{"formula": "ThCu2Si2", "sg": "P4/nmm, No. 129", "xc": "DFT-PBEsol", "bulk modulus [GPa]": 141}
{"formula": "WP", "sg": "P-6m2", "xc": "DFT-PBE", "bulk modulus [GPa]": 242}
{"formula": "WCrO6", "sg": "P4/mmm", "xc": "PET-OMat-S (machine-learned potential)", "bulk modulus [GPa]": 141}
{"formula": "rock-salt GaN", "sg": "Fm-3m, No. 225", "expt.": "bulk modulus = 208 GPa (NaCl type, bulk material, high-pressure phase, high-pressure X-ray diffraction)", "xc": "DFT (LDA)", "bulk modulus [GPa]": 255}
{"formula": "ScCr2", "sg": "P63/mmc", "xc": "DFT-PBEsol", "bulk modulus [GPa]": 161}
{"formula": "Sr2TiNbO6", "sg": "P4/mmm, No. 123", "xc": "SevenNet-0 (machine-learned potential)", "bulk modulus [GPa]": 165}
{"formula": "ThVB4", "sg": "Cmmm", "xc": "DFT-PBEsol", "bulk modulus [GPa]": 225}
{"formula": "TiNb3C2N2", "sg": "P-6m2, No. 187", "xc": "MACE-MPA-0 (machine-learned potential)", "bulk modulus [GPa]": 296}
{"formula": "SnSe", "sg": "Fm-3m, No. 225", "case": "at the lattice parameters of GeSe", "expt.": "unstrained SnSe (alpha-SnSe, GeS type, orthorhombic Pnma): bulk modulus = 31.1 GPa (synchrotron powder XRD in DAC)", "xc": "DFT-PBE", "bulk modulus [GPa]": 108}
{"formula": "BaO2", "sg": "I4/mmm, No. 139", "case": "at the lattice parameters of SrO2", "expt.": "unstrained BaO2 (I4/mmm): bulk modulus = 105 GPa", "xc": "DFT-PBE", "bulk modulus [GPa]": 138}
{"formula": "ilmenite-type ZnSnO3", "sg": "R-3, No. 148", "xc": "PET-OMat-S (machine-learned potential)", "bulk modulus [GPa]": 143}
{"formula": "face-centered cubic Al", "expt.": "bulk modulus = 75.2 GPa (isothermal)", "xc": "DFT-PBEsol", "bulk modulus [GPa]": 83}
{"formula": "vacancy-ordered double perovskite Cs2SnCl6", "xc": "PET-OMat-S (machine-learned potential)", "bulk modulus [GPa]": 8}
{"formula": "ordered In0.75Al0.25As", "sg": "Pmm2, No. 25", "xc": "PET-OMAD-S+D3(BJ) (machine-learned potential)", "bulk modulus [GPa]": 62}
{"formula": "BaLi2Se2", "sg": "I4/mmm, No. 139", "xc": "DFT (LDA)", "bulk modulus [GPa]": 45}
{"formula": "TlBiS2", "sg": "P63/mmc, No. 194", "expt.": "TlBiS2 (R-3m): bulk modulus = 37.65 GPa (powder, equation of state under pressure)", "xc": "DFT-PBEsol", "bulk modulus [GPa]": 47}
{"formula": "TiIn", "sg": "P4/mmm, No. 123", "xc": "DFT-r2SCAN", "bulk modulus [GPa]": 106}
{"formula": "La2PbTiO6", "sg": "R-3, No. 148", "xc": "DFT-PBEsol", "bulk modulus [GPa]": 104}
{"formula": "NiCo2S4", "sg": "C2/m", "xc": "PET-OMat-S (machine-learned potential)", "bulk modulus [GPa]": 108}
{"formula": "face-centered cubic Pb", "expt.": "bulk modulus = 41 GPa", "xc": "PET-OMat-S (machine-learned potential)", "bulk modulus [GPa]": 41}
{"formula": "Ba2AlTaO6", "sg": "Fm-3m, No. 225", "xc": "DFT-PBEsol", "bulk modulus [GPa]": 175}
{"formula": "PtTi2", "sg": "Fm-3m, No. 225", "xc": "MACE-MPA-0 (machine-learned potential)", "bulk modulus [GPa]": 112}
{"formula": "BaPbHf2O6", "sg": "P4/mmm, No. 123", "xc": "DFT-PBEsol", "bulk modulus [GPa]": 178}
{"formula": "W15Co", "sg": "Pm-3m, No. 221", "xc": "EAM (force field)", "bulk modulus [GPa]": 287}